{"formula": "BaCuGa2", "sg": "Cmcm", "xc": "PET-OMAD-S (machine-learned potential)", "mean atomic volume [Å^3/atom]": 22.1}
{"formula": "orthorhombic Cd3BeS2Te2", "sg": "Pmm2", "xc": "PET-MAD-S 1.6 (machine-learned potential)", "mean atomic volume [Å^3/atom]": 26.7}
{"formula": "tetragonal Pd4Si", "sg": "P4/nmm", "xc": "DFT-PBEsol", "mean atomic volume [Å^3/atom]": 14.8}
{"formula": "cubic Kr (krypton)", "sg": "Fm-3m", "case": "P = 6 GPa", "xc": "rVV10", "mean atomic volume [Å^3/atom]": 29.8}
{"formula": "monoclinic C4H4Cl2HgN2O", "sg": "P2_1/c", "case": "P = 6 GPa", "xc": "HSE06+D3", "mean atomic volume [Å^3/atom]": 10.9, "experimental value": "C4H4Cl2HgN2O (P21/c) at ambient pressure: volume 13.60 Å³/atom (295 K, diffraction)"}
{"formula": "orthorhombic Ru4Cu3Ag2", "sg": "Imm2", "xc": "DFT-r2SCAN", "mean atomic volume [Å^3/atom]": 13.7}
{"formula": "Ti5Al2C3", "sg": "R-3m", "case": "+2% uniaxial strain along [11-20]", "xc": "HISS", "mean atomic volume [Å^3/atom]": 13.0}
{"formula": "rhombohedral Hf5Sc2N3", "sg": "R-3m", "xc": "DFT-r2SCAN", "mean atomic volume [Å^3/atom]": 16.3}